Calculated properties

SevenNet-0 (machine-learned potential) run on NaCrTeS₄ [P2/m] finished: mean atomic volume = 23.6 Å^3/atom
PET-OMat-S (machine-learned potential) run on Al₃AsSb₂ [Imm2] finished: mean atomic volume = 27.8 Å^3/atom
r2SCAN run on Fe2Se3O9 [P63/m], -1.5% uniaxial strain along [0001] (remark: not the ground state) finished: avg. transverse strain εT = 0.318 %
PBE run on Sc4InN5 [I4/mmm], +0.75% biaxial strain in the (001) plane finished: mean atomic volume = 12.0 Å^3/atom
PBE0@PBE run on Ge₅Si₁₁ [Pm], ε_biax = +0.5% in the (001) plane finished: computed lowest direct band-gap energy E_dir = 1.774 eV
AM05 run on titanium dioxide(B) finished: direction-averaged hole mass mh (harmonic mean) = 3.735 m_e [lab value: TiO2 (anatase, I41/amd): hole mass = 0.8 m_e (298 K)]
GFN1-xTB (tight binding) run on WMoS₂Se₂ [P-6m2], ε_biax = +1.5% in the (0001) plane (remark: doubtful: it relaxed to a cell whose proportions differ from the given one's by over 8%) finished: mean atomic volume = 18.7 Å^3/atom
PBE+D3(BJ) run on VReS₂Te₂ [P-6m2], (0001) plane strained biaxially by +1.5%, remaining dimensions unchanged finished: N(E) within ~0.2 eV of EF = 0.627 states/eV per atom, total energy per atom referenced to zero strain = 5.109 meV/atom, mean in-plane normal stress in the tension-positive convention = 2.906 GPa
HSEsol run on BSbO4 [P6422] (remark: doubtful: it includes the strain energy of another functional's geometry) finished: total-energy difference E − E_P3121 = 128.0 meV/atom
PBEsol run on antiperovskite Cr3GaN [Pm-3m] finished: mean atomic volume = 10.8 Å^3/atom
PBE run on Ir2WTiO8 [Pm] finished: density = 9.252 g/cc, mean nearest-neighbour (NN) spacing = 1.957 Å, cell length a = 4.671 Å, lattice constant b = 3.067 Å, lattice parameter c = 9.325 Å, conventional unit-cell parameter β = 90.89 °
AM05 run on cubic perovskite AlBiO₃, pressurized to 10 GPa finished: mean atomic volume = 10.1 Å^3/atom
LDA (VWN) run on Zr₆CN₃ [R3], +2.25% uniaxial deformation along [0001] finished: N(E) within ~0.2 eV of EF = 0.632 states/eV per atom
PBEsol run on CaYScTe₂Se₂ [P2/m] finished: mean atomic volume = 28.6 Å^3/atom
PET-OMAD-S (machine-learned potential) run on Ga3P2As [P-4m2], +1.5% uniaxial strain along [100] finished: total energy per atom referenced to zero strain = 1.639 meV/atom, uniaxial tensile stress (negative in compression) = 1.635 GPa
PBEsol run on HgPbSTe [R3m] finished: density = 8.912 g/cc, mean nearest-neighbour (NN) spacing = 2.903 Å, cell length a = 4.252 Å, lattice parameter c = 20.26 Å, mean Hg-site bond distance (CN = 6) = 2.917 Å
PBEsol run on La₂NiZnSb₄ [P-4m2], pressurized to 4 GPa finished: cell length a = 4.270 Å, lattice parameter c = 10.06 Å, density = 8.049 g/cc, mean nearest-neighbour (NN) spacing = 2.864 Å
HSE06 run on YScN₂ [P4/mmm], -4.5% strain along [100], no Poisson relaxation (remark: doubtful: the step to a band edge, which was taken from another method's bands, may not hold here) finished: computed bandgap energy = 0.68 eV
Stillinger-Weber (force field) run on Cd2HgZnS4 [P3m1], -3% uniaxial strain along [11-20] finished: mean atomic volume = 23.2 Å^3/atom
HSE06@PBE run on tin dioxide (SnO₂) [P6₂22] finished: computed bandgap energy = 3.47 eV [lab value: SnO2 (P42/mnm): band gap = 3.6 eV (n-type)]
vdW-DF-cx run on Fe₆PtPd [P4/mmm] finished: N(E) within ~0.2 eV of EF = 1.119 states/eV per atom, spin polarization near EF = -55.07 %, max. atomic spin moment ms = 2.676 Bohr magnetons
PBEsol run on InAlPSb [Pmm2], +1.2% uniaxial deformation along [001] finished: computed bandgap energy = 0.21 eV
LDA run on Ge2As2Te5 [P-3m1], -0.8% biaxial strain in the (0001) plane finished: computed lowest direct band-gap energy E_dir = 0.235 eV
PBE run on GaAl₃As₄ [P2/m] finished: min. As–1NN distance = 2.622 Å, maximum first-shell bond length around arsenic = 2.713 Å
PBE run on CrMoN₂ [Pmm2] finished: N(E) within ~0.2 eV of EF = 0.654 states/eV per atom, ⟨vF⟩ = 3.380 10⁵ m/s
PBEsol run on ScAlN₂ [R-3m], pressurized to 12 GPa finished: cell length a = 2.983 Å, lattice parameter c = 14.45 Å, density = 4.471 g/cc, mean nearest-neighbour (NN) spacing = 2.076 Å, mean Al-site bond distance (CN = 6) = 2.049 Å
PET-OMAD-S (machine-learned potential) run on WMoS6 [Cmmm] finished: lowest ω_opt(Γ) (< 0 if imaginary) = -132.3 1/cm
PBE+U run on NaSrCrO₃ [Cmce] finished: net spin moment = 0.50 μB/atom
r2SCAN run on CdSnHg₂Te₄ [Pmmm] finished: density = 8.153 g/cc, mean nearest-neighbour (NN) spacing = 3.060 Å, cell length a = 4.364 Å, lattice constant b = 6.146 Å, lattice parameter c = 8.677 Å, mean Te-site bond distance (CN = 6) = 3.076 Å
MACE-MPA-0 (machine-learned potential) run on B2 TiCu finished: incompressibility = 113 GPa
GFN1-xTB (tight binding) run on fluorite-type cobalt disilicide finished: incompressibility = 174 GPa [lab value: CoSi2 (Fm-3m): bulk modulus = 158 GPa (298 K, 660 A film on Si(100), from fitted C11 and C12, Brillouin scattering)]
r2SCAN run on Zr2N2S [P63/mmc] finished: mean atomic volume = 14.6 Å^3/atom [lab value: volume = 14.47 Å³/atom (diffraction)]